DFT results

[r2SCAN] RhGa₃ [Cmcm]: average volume per atom = 15.6 Å³ per atom; vs measured: RhGa3 (Cmc21): volume 15.56 Å³/atom (diffraction)
[PBE] trinickel phosphide [Pm3̄m], (110)-oriented surface, no spin: work function = 4.91 eV
[r2SCAN] schreibersite-type FeNi₂P (remark: the magnetic order is undecided): highest magnetic moment on any atom = 2.73 μ_B, magnetization = 0.74 T, absolute value of the spin polarization at E_F = 23 %, energetic preference for ferromagnetism over the lowest-lying alternative ordering = 4 meV per magnetic atom
[a hybrid's calculation of manganese's light (HSE06 ΔSCF on r2SCAN+U's structure, scaled to measurement)] CsCaPO4 [P63]: Mn²⁺ emission energy = 2.47 eV
[r2SCAN] sodium molybdate [I4̄2d]: self-trapping energy of the electron polaron = 0.98 eV, separation between the self-trapped electron level and the bottom of the conduction band = 2.39 eV, depth of the small electron polaron state localised on molybdenum = 2.39 eV
[r2SCAN] Pb₅Sn₄Te₁₀ [C2/m]: formation energy from the elements = -0.37 eV/atom
[r2SCAN] LuInS3 [Cmc21]: formation energy from the elements = -1.51 eV/atom
[PBE] NaBaPt [P63/mmc]: ρ = 6.75 g/cc, ΔE vs. competing phases = 174 meV/atom, crystal binding energy relative to isolated atoms = 3.19 eV/atom, D(E_F) = 0.77 per eV per atom
[our DFT code (r2SCAN)] 400 °C-annealed SnS with a SnSe content of 10% and nitrogen doping of 10^18.55 cm⁻³ (growth conditions: 400 °C, anion share 1, 10^−1.5 bar hydrogen) (remark: hydrogen from H2 or its compound with the anion, whichever gives it the lower chemical potential): log10 of the p-type carrier density in 1/cm³ = 19.80, log10 of the compensating charge density in cm⁻³ = 15.28
[r2SCAN] AgMo6S8 [R-3], (10-11) surface: surface energy σ = 0.53 J m⁻²
[r2SCAN] Na₉(N₃)Cl₈ [C2/m]: ρ = 2.12 g/cc, crystal binding energy relative to isolated atoms = 3.39 eV/atom
[r2SCAN] HfO2: monoclinic HfO2 with 1 F, 3 O and 1 Si added, and 1 Hf removed, in charge state −1, structure 520d21: relative energy (starting structure = 0) = -2.88 eV
[r2SCAN] Zr2AlN [P63/mmc]: average volume per atom = 16.4 Å³ per atom
[VASP (PBEsol with hybrid band edges)] 350 °C-annealed GaSb with an AlSb content of 40% and zinc doping of 10^20.52 cm⁻³ (growth conditions: 700 °C, anion share 0.6, 10^−3 bar hydrogen) (remark: in holes, at the solubility limit): common logarithm of the doping limit per cubic centimetre = 20.13
[PBE] BaY₂Ga₆ [P6/mmm]: magnetic moment = 0.00 μ_B/atom
[r2SCAN] MgZnO₂ [P4/mmm]: optical dielectric constant calculated with r2SCAN = 3.86
[r2SCAN+rVV10] ThGeS [I4/mmm]: formation energy from the elements = -1.61 eV/atom
[DD-r2SCANH] Be₄Al₅B₁₁O₂₈ [P1]: calculated electronic band gap = 10.52 eV
[r2SCAN] manganese carbodiimide [R3̄m]: magnetic moment = 0.00 μ_B/atom
[r2SCAN] WB₂P₄ [P6₃mc]: ρ = 5.72 g/cc, ΔE vs. competing phases = 22 meV/atom, crystal binding energy relative to isolated atoms = 5.27 eV/atom
[r2SCAN] LiAlSiO₄ [Imma]: modulus of rigidity (G) = 119 GPa, Young's modulus E = 293 GPa
[VASP (PBE)] phosphorus in the (001) face of silicon at −4 percent strain with the antimony chemical potential set to Δμ = −0.55 eV: surface energy (E_surf) = 0.990 J m⁻², chemical potential at which the surface clears = -0.771 eV, margin to a phase boundary = 0.22 eV
[r2SCAN+rVV10] α-cristobalite silicon dioxide [P4₁2₁2], (110)-oriented surface: surface energy σ = 2.18 J m⁻²; vs measured: SiO2 (phase not stated): mean surface energy 0.287 J/m² (surface free energy in vacuo)
[PBEsol] PdPtSb2 [P-3m1]: formation energy from the elements = -0.45 eV/atom